DFT results

KYHf2O6 (Fm-3m)
functional: r2SCAN
remark: doubtful
hole mass (harmonic mean over directions): 1.285 m_e

ScGaAlN3 (I4mm, #107)
functional: PBEsol
volume: 9.7 Å³ per atom

NbC (niobium(IV) carbide) (P-6m2, #187)
functional: PBE
elastic constant C13: 133.4 GPa
elastic constant C33: 682.7 GPa
elastic constant C44: 39.42 GPa

Ga2CS (R3m, #160), -1% [0001] uniaxial strain
functional: PBEsol
volume: 16.1 Å³ per atom

ZrSn3S4Se4, two-dimensional structure
functional: HSE06@PBE
computed smallest direct gap: 1.524 eV

Cs2TaNbO6 (P4/mmm, #123)
functional: SevenNet-l3i5 (machine-learned potential)
lowest optical phonon at the zone centre (negative if imaginary): -304.0 cm⁻¹

PbFCl-type SrFCl, -2.4% (001) biaxial strain
functional: PBEsol
energy relative to the unstrained cell: 6.140 meV/atom
mean in-plane stress, positive in tension: -2.058 GPa

ThIr5 (P6/mmm)
functional: r²SCAN+SOC
density of states within about 0.2 eV of the Fermi level: 1.052 states/eV per atom

ordered CGe0.5Si2.5 (Cm, #8)
functional: PBEsol
volume: 15.1 Å³ per atom

Pt3Bi2Se2 (I2_13, #199)
functional: PBE
computed band gap: 0.00 eV

NbWO4 (I-4m2, #119)
functional: PBEsol
elastic constant C33: 318.6 GPa
elastic constant C44: 46.50 GPa
Poisson's ratio (Hill average): 0.282
longitudinal speed of sound in a polycrystal: 6.588 km/s
transverse speed of sound in a polycrystal: 3.627 km/s
elastic Debye temperature: 539.6 K

PbGe7 (Pmm2, #25)
functional: SevenNet-l3i5 (machine-learned potential)
bulk modulus: 53 GPa

HfSiO4 (hafnium(IV) silicate) (P-42_1m, #113)
functional: PBEsol
volume: 10.1 Å³ per atom
expt.: HfSiO4 (I41/amd): volume 10.73 Å³/atom (diffraction)

Cd2SSe (P3m1), -3.6% biaxial strain in the (0001) plane
functional: PBE0
computed smallest direct gap: 1.974 eV

Au (gold)
functional: PBEsol
density of states within about 0.2 eV of the Fermi level: 0.285 states/eV per atom
mean Fermi velocity: 13.35 10⁵ m/s
shear modulus (Hill average): 25.56 GPa
Young's modulus (Hill average): 73.11 GPa
elastic constant C44: 38.07 GPa
transverse speed of sound in a polycrystal: 1.161 km/s
expt.: shear modulus 27 GPa (approximate value), Young's modulus 78 GPa (fcc), C44 42.6 GPa (single crystal, 300 K), transverse speed of sound 1200 m/s, or 1.2 km/s (293 K, hard drawn)

ordered Mg0.4Zn0.6O (Cm, #8), +1.5% [100] uniaxial strain
functional: SevenNet-l3i5 (machine-learned potential)
energy relative to the unstrained cell: 1.325 meV/atom
uniaxial stress, positive in tension: 2.307 GPa

HfSnS4 (P-3m1, #164), +1% axial strain along [11-20] at fixed cross-section
functional: PET-OMat-S+D3(BJ) (machine-learned potential)
energy relative to the unstrained cell: 1.002 meV/atom
uniaxial stress, positive in tension: 1.413 GPa

double perovskite Ca2TiSiO6
functional: LDA
electron effective mass: 0.96 electron masses

ordered ReS1.5Se0.5 (P3m1, #156)
functional: PBE+D3(BJ)
volume: 17.4 Å³ per atom

NbW3Si8 (Cmmm, #65), +1% [010] uniaxial strain
functional: PBEsol
volume: 13.7 Å³ per atom

kieserite-type H2CoSeO5
functional: PBE+U
computed band gap: 2.17 eV

spinel cadmium indium oxide (Fd-3m, #227), -3% (110) biaxial strain
functional: PBE
density: 6.877 g/cm³
mean distance to the nearest neighbour: 2.184 Å
shortest distance from In to its first shell of neighbours: 2.179 Å
longest distance from In to its first shell of neighbours: 2.214 Å
strain normal to the (110) plane: 3.028 %
expt.: unstrained CdIn2O4 (spinel, Fd-3m): density 6.92 g/cm³ (powder)

perovskite caesium cadmium fluoride, +1% (111) biaxial strain
functional: LDA
computed band gap: 3.24 eV

Fe2PtNi (Pmmm, #47)
functional: PBEsol
magnetic moment: 1.59 μB per atom